Formula, Symmetry, Theory, V/N [A^3/atom], experiment
Cu2ZnSiTe2Se2, "Fmm2, orthorhombic", r2SCAN meta-GGA, 23.8, -
ScAl(BO3)2, "R-3, rhombohedral", r2SCAN meta-GGA, 8.9, -
La3Sc5O12, Ia-3d, r2SCAN meta-GGA, 14.2, -
AgMo(SO4)2, "C2/m, monoclinic", r2SCAN+U, 13.4, -
delta-bismuth triborate, -, r2SCAN meta-GGA, 8.8, BiB3O6 (C2): volume 11.13 Å³/atom (diffraction)
Lu2ZnO4, C2/m, r2SCAN meta-GGA, 13.3, -
Ba5Ta2O10, "Cmc2_1, orthorhombic", r2SCAN meta-GGA, 17.2, -
SnSe2, R-3m, r2SCAN+rVV10, 26.8, SnSe2 (P-3m1): volume 25.73 Å³/atom (diffraction)
Ho(TeO3)Cl, Pnma, r2SCAN meta-GGA, 19.3, volume 19.18 Å³/atom (diffraction)
CdCl2-type nickel dioxide, -, r2SCAN+U+rVV10, 9.7, -
Al2(CN2)3, "R-3c, rhombohedral", r2SCAN meta-GGA, 10.6, -
ThNCl (thorium nitride chloride), "P4/nmm, tetragonal", r2SCAN meta-GGA, 19.5, -
low-temperature chromium triiodide, -, r2SCAN+U+rVV10, 34.4, -
U2RhC2, "I4/mmm, tetragonal", r2SCAN meta-GGA, 15.2, -
Rb2Al2Sb2O7, "P-3m1, trigonal", r2SCAN meta-GGA, 18.1, -
Zr6RuTe2, P-62m, r2SCAN meta-GGA, 21.7, -
Mg(NO3)2 (magnesium nitrate), "Pa-3, cubic", r2SCAN meta-GGA, 12.0, -
Ca3BCNCl2, "Pnma, orthorhombic", r2SCAN meta-GGA, 18.6, -
calcite-type aluminum orthoborate, -, r2SCAN meta-GGA, 7.9, volume 7.91 Å³/atom (diffraction)
MnCr2Se6, "C2/m, monoclinic", r2SCAN+rVV10, 20.5, -
Ba3Zn5In2O11, "F-43m, cubic", r2SCAN meta-GGA, 14.2, volume 14.19 Å³/atom (diffraction)
Ca2Bi2O2S3, "C2/m, monoclinic", r2SCAN meta-GGA, 21.8, -
NaFe3(SO4)2(OH)6, "C2, monoclinic", r2SCAN+U, 9.9, "NaFe3(SO4)2(OH)6 (R-3m): volume 9.81 Å³/atom (220 K, diffraction)"
Sc2In4O9, "P-3c1, trigonal", r2SCAN meta-GGA, 12.4, -